trigonal selenium (P3₁21, No. 152) was studied in r2SCAN+rVV10, where its volume per atom equals 26.9 Å^3/atom. As measured, it has a volume of 27.26 Å³/atom (diffraction).

Within r2SCAN meta-GGA, Ba₄SrAu₂O₈ (I4/mmm, No. 139) is found to have a volume per atom of 17.0 Å^3/atom.